WZ InAs was studied in r2SCAN, where its mean atomic volume equals 28.5 Å³ per atom. Experiment gives InAs (F-43m) a volume of 27.79 Å³/atom (diffraction).
Within PET-OMat-S (machine-learned potential), NiAs-type MnSe [P63/mmc, No. 194] (biaxially strained by -1% in the (0001) plane) is found to have a mean atomic volume of 18.7 Å³ per atom. When unstrained MnSe (P63mc) is measured, the volume is 24.70 Å³/atom (diffraction).
CoCu [P-6m2] (+1.6% uniaxial strain along [11-20]) was studied in PBEsol, where its mean atomic volume equals 10.9 Å³ per atom.
Within PBE, monoclinic ScAlGa2N4 [Pm, No. 6] is found to have a mean atomic volume of 12.2 Å³ per atom.